When SrMg2Cu2 (space group C2/m) is calculated with r2SCAN, the calculated band gap is 0.0 eV.
We ran HSE06 on TiLu2O5 (space group Cmcm, #63) and found that its calculated band gap is 4.9 eV.
We ran DD-r2SCANH on Al2Ca3O6 (space group R3c, #161) and found that its calculated band gap is 7.4 eV.
When Mn2Bi2O7 (space group I-42d, #122) is calculated with r2SCAN, the calculated band gap is 1.0 eV.
We ran GW (G0W0@r2SCAN) on K2Se3 (space group Cmc21) (start: r²SCAN) and found that its calculated band gap is 2.0 eV.
We ran DD-r2SCANH with spin-orbit coupling on In2Ba3O6 (space group I4/mmm, #139) and found that its calculated band gap is 3.0 eV. When it is measured, the band gap is 2.8 eV (tetragonal, powder).
We ran HSE06 on SnScH (space group P-6m2, #187) and found that its calculated band gap is 0.0 eV.
When Al7Ag8BO16 (space group P-3m1, #164) is calculated with HSE06, the calculated band gap is 2.6 eV.
We ran r2SCAN+U on 4H-MnBaO3 and found that its calculated band gap is 2.2 eV.
We ran HSE06 on GaAsSe3 (space group Cmc21) and found that its calculated band gap is 1.5 eV.
We ran DD-RSH-CAM with spin-orbit coupling on TaCuNa2Se4 (space group C2/c, #15) and found that its calculated band gap is 3.5 eV.
When ScBiSe3 (space group Pnma, #62) is calculated with HSE06, the calculated band gap is 1.7 eV.